First-principles data

compound & symmetry & case & measured & theory & remark & result \\
\hline
TaNi2B2 & I4/mmm & - & - & r2SCAN meta-GGA & - & energy of formation -0.55 eV/atom \\
A15 AlV$_3$ & - & +0.75% uniaxial strain along [110] & - & DFT (PBEsol) & doubtful: the cells may differ in a second way, such as a distortion that only some of them made, so their differences needn't come from the stated change; without LO-TO splitting & top optical phonon 368 cm-1 \\
Ti$_2$HfS$_3$ & P$\bar{6}$2c, #190 & - & - & r2SCAN meta-GGA & - & theoretical band gap 0.00 eV \\
iridium(IV) oxide (IrO$_2$) & P4$_2$/mnm, #136 & - & volume 10.68 Å³/atom (diffraction) & GAM & - & volume 11.0 Å³/atom \\